First-principles data

* PdAu in R-3m, #166, biaxially strained by -1.5% in the (10-10) plane: EAM (force field) mean atomic volume 15.7 A^3/atom
* titanium(IV) sulfide in I-42d, #122: PET-OMat-S+D3(BJ) (machine-learned potential) mean atomic volume 23.4 A^3/atom; vs measured: TiS2 (C2/m): volume = 39.12 Å³/atom (diffraction)
* ordered Ge₀.₂Si₀.₈C in R3m, #160: DFT (PBE) mean atomic volume 10.8 A^3/atom
* SnGe5N8 in Pm: DFT (PBEsol) mean atomic volume 13.0 A^3/atom
* Ni₃Fe in R-3m, #166: MACE-MPA-0 (machine-learned potential) mean atomic volume 11.2 A^3/atom; vs measured: Ni3Fe (Pm-3m): volume = 11.14 Å³/atom (diffraction)
* LaPbAlTiO₆ in F-43m, #216, +1% uniaxial strain parallel to [001]: DFT (PBEsol) mean atomic volume 11.4 A^3/atom
* ordered Na₀.₇₅Li₀.₂₅S in P-6m2, #187, -3% uniaxial strain parallel to [0001]: PET-MAD-S 1.6 (machine-learned potential) mean atomic volume 20.4 A^3/atom
* SbFeSe₃ in R3, #146, -0.8% uniaxial strain parallel to [11-20]: DFT (PBEsol) mean atomic volume 22.0 A^3/atom